Calculations on hexagonal TlV$_{3}$O$_{12}$Se$_{2}$ (P6$_{3}$, no. 173) with r²SCAN+rVV10 yield an average volume per atom of 13.5 Å^3/atom. Measurements on TlV3O12Se2 (P63) find a volume of 13.96 Å³/atom (296 K, diffraction).
With r²SCAN+rVV10, we obtain for orthorhombic Ag$_{3}$Gd$_{2}$CsTe$_{5}$ (Cmcm, no. 63) a C$_{44}$ of 20.5 GPa, a C$_{55}$ of 18.4 GPa and a C$_{66}$ of 17.9 GPa.
Calculations on monoclinic C$_{8}$H$_{12}$Br$_{4}$CuN$_{6}$ (P2$_{1}$/c, no. 14) with r²SCAN+rVV10 yield an E$_{f}$ of -0.21 eV/atom.
With r²SCAN+rVV10, we obtain for FrAmS2 (R-3m) a ħω_p (intraband, unscreened) of 1.25 eV, a smallest principal Drude plasma energy ħω_p of 0.35 eV, a lowest plasmon excitation energy of 18.36 eV, a total solar absorptance of an opaque surface of 82 %, a luminous transmittance T$_{lum}$ for a 10 nm thin film of 73 % and a bandwidth of hyperbolic dispersion of 0.13 eV.
Calculations on triclinic C$_{5}$H$_{7}$N$_{3}$O$_{2}$ (P$\bar{1}$, no. 2) with r²SCAN+rVV10 yield a shortest C–H bond length of 1.08 Å, a shortest C–O bond length of 1.22 Å, a NN N–N separation of 1.30 Å and a shortest C–N bond length of 1.34 Å.
Calculations on SrLaCuS3 (Pnma) with r2SCAN yield an unsigned quadrupole coupling constant (QCC) of La of 21.4 MHz, a highest ν$_{NQR}$(La) of 4.58 MHz, an EFG V$_{zz}$ (Cu) of 2.33 ×10²¹ V/m², an asymmetry parameter η of the Cu EFG tensor of 0.13, an unsigned quadrupole coupling constant (QCC) of Cu of 12.4 MHz and a highest ν$_{NQR}$(Cu) of 6.22 MHz.
Calculations on triclinic Ti$_{11}$Ba$_{4}$O$_{26}$ (P1, no. 1) with r2SCAN yield a C$_{45}$ of -0.2 GPa, a C$_{46}$ of -0.2 GPa and a C$_{56}$ of 6.0 GPa.
With r2SCAN, we obtain for orthorhombic FeNa$_{2}$N$_{2}$ (Ibam, no. 72) an ω$_{p}$ of 0.44 eV, an rms Fermi velocity ⟨v_F²⟩^(1/2) of 1.16 ×10⁵ m/s, an interconnect figure of merit ρλ of 349 ×10⁻¹⁶ Ω m², a ħω_p,min of 0.19 eV, a highest plasma frequency ω$_{p}$ in any direction of 0.67 eV and a ρ × λ (best axis) of 158 ×10⁻¹⁶ Ω m².